DFT results

MS-B86bl gives AgZr3 (No. 139) (at the lattice parameters of MgZr3) a computed band gap Eg of 0.00 eV.
evGW@r2SCAN predicts that ZnTlAlSe3Te (P1) (-1% biaxial strain in the (001) plane) has a computed band gap Eg of 1.57 eV.
hybrid DFT (HSE06) predicts that RaS2 (No. 15) ((001)-plane biaxial strain: -0.8%) (remark: without LO-TO splitting) has a highest Γ-point phonon frequency of 492 cm⁻¹.
DFT (r2SCAN) predicts that rubidium cadmium chloride (RbCdCl3) (No. 194) ((10-10)-plane biaxial strain: -1.5%) has a computed smallest direct gap of 4.210 eV.
MACE-MPA-0 (machine-learned potential) predicts that TaNiCu2 (No. 99) (remark: doubtful: it relaxed to a cell whose proportions differ from the given one's by over 8%) has a second-order elastic constant C44 of 88.98 GPa, an isotropic Poisson ratio (VRH) of 0.365, a longitudinal wave velocity of the polycrystalline aggregate of 4.210 km s⁻¹, a polycrystalline transverse sound velocity of 1.942 km s⁻¹ and an elastic Debye temperature θD of 274.8 K.
PBEsol+DMFT gives PtPd2 (No. 164) ((0001)-plane biaxial strain: +2%) a computed band gap Eg of 0.00 eV.
CAM-B3LYP predicts that LaAs2O4Br (P4/mmm) has a lowest Γ-point phonon frequency excluding acoustic modes (imaginary reported as negative) of -326.7 cm⁻¹.
CHGNet 0.3.0 (machine-learned potential) gives Zn2SeTe (P-4m2) (+1.5% uniaxial strain along [001]) an energy relative to the unstrained structure of 0.450 meV per atom and a uniaxial stress (tension positive) of 0.295 GPa.
HISS+SOC gives BaNiSn3 (No. 107) a DOS near EF (about ±0.2 eV) of 0.292 states/eV per atom.
HISS gives Sc4As3S (Cmmm) (+2% biaxial strain in the (001) plane) a computed band gap Eg of 0.00 eV.
r2SCAN+rVV10 gives Cu2Co2PtNi (No. 123) a DOS near EF (about ±0.2 eV) of 0.708 states/eV per atom, an electron spin polarization in an energy window around EF of -53.50 % and a largest local spin magnetic moment μ_spin of 2.023 Bohr magnetons.
DFT (r2SCAN) gives MoNbRuCu (No. 10) a ρ_calc of 10.02 g/cm³, a ⟨dNN⟩ of 2.717 Å, a unit cell dimension a of 4.662 Å, a b-axis lattice constant of 2.821 Å, a cell parameter along the c axis of 4.719 Å and a lattice angle β of the conventional cell of 109.2 degrees.
DFT (PBEsol) gives NbIrAgPt (No. 47) an isotropic Poisson ratio (VRH) of 0.372, a longitudinal wave velocity of the polycrystalline aggregate of 4.649 km s⁻¹, a polycrystalline transverse sound velocity of 2.098 km s⁻¹ and an elastic Debye temperature θD of 282.5 K.
optB86b-vdW gives Y3AsS2 (No. 164) a computed band gap Eg of 0.00 eV.
Experimentally, ZrSSe (alloy, P-3m1) has a band gap of 1.32 eV (optical absorption). HSE06+D3(BJ) gives ZrSSe (No. 166) a computed band gap Eg of 1.03 eV.
optB88-vdW predicts that AlGeSi6 (R3) has a DOS near EF (about ±0.2 eV) of 0.225 states/eV per atom.
DFT (r2SCAN) predicts that TaW2VP4 (No. 5) has a λ of 0.273 and a mean free path le of conduction electrons at 300 K of 7.949 nm.
DD-RSH-CAM gives HfTi2SiC4 (No. 156) (+1.6% biaxial strain in (0001), no Poisson relaxation) a computed band gap Eg of 1.39 eV.
GW (G0W0@r2SCAN) predicts that Mg2Zn3S4Te (R3m) (-1.5% biaxial strain in the (0001) plane) has a computed band gap Eg of 1.59 eV.
DFT (PBEsol) gives Mg3Zn2O5 (R-3m) (at 4 GPa) (remark: without LO-TO splitting) a highest Γ-point phonon frequency of 662 cm⁻¹.
DFT (r2SCAN) predicts that LaCu2P2 (No. 139) (remark: without LO-TO splitting) has a highest Γ-point phonon frequency of 295 cm⁻¹.
hybrid DFT (HSE06) gives Zr3TiBi2P2 (No. 156) a volume per atom of 20.8 Å3/atom.
r2SCAN+rVV10 gives Al6As5Sb (No. 115) (at p = 3 GPa) a volume per atom of 22.9 Å3/atom.
DFT (PBEsol) predicts that Al4SiGe3O14 (R-3m) has a lowest Γ-point phonon frequency excluding acoustic modes (imaginary reported as negative) of -231.4 cm⁻¹, a mean electronic dielectric constant ε∞ of 3.982, a direction-averaged n(0) of 1.996 and an extraordinary minus ordinary refractive index of 0.027.
r2SCAN+SOC gives Ca2Ga3Al (No. 8) an E_form of -0.53 eV/atom.
Measurements on unstrained Al4C3 (R-3m) find a band gap of 2.0 eV (approximate value). M08-HX gives rhombohedral aluminum carbide (+1.12% shear, axes [1-100] and [0001]) a computed band gap Eg of 4.58 eV.
MN15-L predicts that Sr4PbS5 (I4/mmm) has a computed band gap Eg of 1.85 eV.
DFT (PBEsol) gives SrMgS2O8 (R-3) (+3% biaxial strain in the (0001) plane) a volume per atom of 12.1 Å3/atom.
DFT (r2SCAN) predicts that Mg2AuSn (P4/mmm) has a unit cell dimension a of 3.296 Å, a cell parameter along the c axis of 7.554 Å, a ρ_calc of 7.371 g/cm³ and a ⟨dNN⟩ of 2.914 Å.
DFT (r2SCAN) predicts that Co2SbAsO2 (No. 4) has a computed smallest direct gap of 1.112 eV.
In the lab, unstrained Mn3Ge (D0_19, P63/mmc) shows an ordered moment of 2.4 μB (for Mn, 77 K, composition Mn3.4Ge). DFT (PBEsol) gives hexagonal Mn3Ge (P63/mmc) (-1.5% uniaxial strain along [0001]) a DOS near EF (about ±0.2 eV) of 1.274 states/eV per atom, an electron spin polarization in an energy window around EF of 53.35 %, a largest local spin magnetic moment μ_spin of 1.438 Bohr magnetons, an energy relative to the unstrained structure of 2.776 meV per atom and a uniaxial stress (tension positive) of -5.300 GPa.
hybrid DFT (HSE06) predicts that CdZn5Te6 (No. 156) has a computed smallest direct gap of 1.880 eV.